First-principles data

Formula, Space group, System, Functional, Result, experiment
W2Mo3, C2/m, -0.75% uniaxial strain along [100], r2SCAN, a 10.02 angstrom; unit-cell parameter b 3.166 angstrom; lattice constant c 7.059 angstrom; ρ 13.82 g/cm3; mean nearest-neighbour (NN) spacing 2.727 angstrom; smallest first-neighbour distance of tungsten 2.726 angstrom, -
zinc oxide, #129, -, r²SCAN+rVV10, theoretical E_g 0.00 eV, "ZnO (wurtzite, P63mc): band gap = 3.2 eV"
CuAlO2, Pna21, +3% biaxial strain in the (010) plane, PBEsol, theoretical E_g 0.65 eV, -
tantalum pentoxide, #8, sheared by +4.5% between the [100] and [010] axes, TPSS, theoretical minimum direct band gap 3.326 eV, "unstrained Ta2O5 (Amm2): band gap = 4.0 eV (powder, diffuse reflectance)"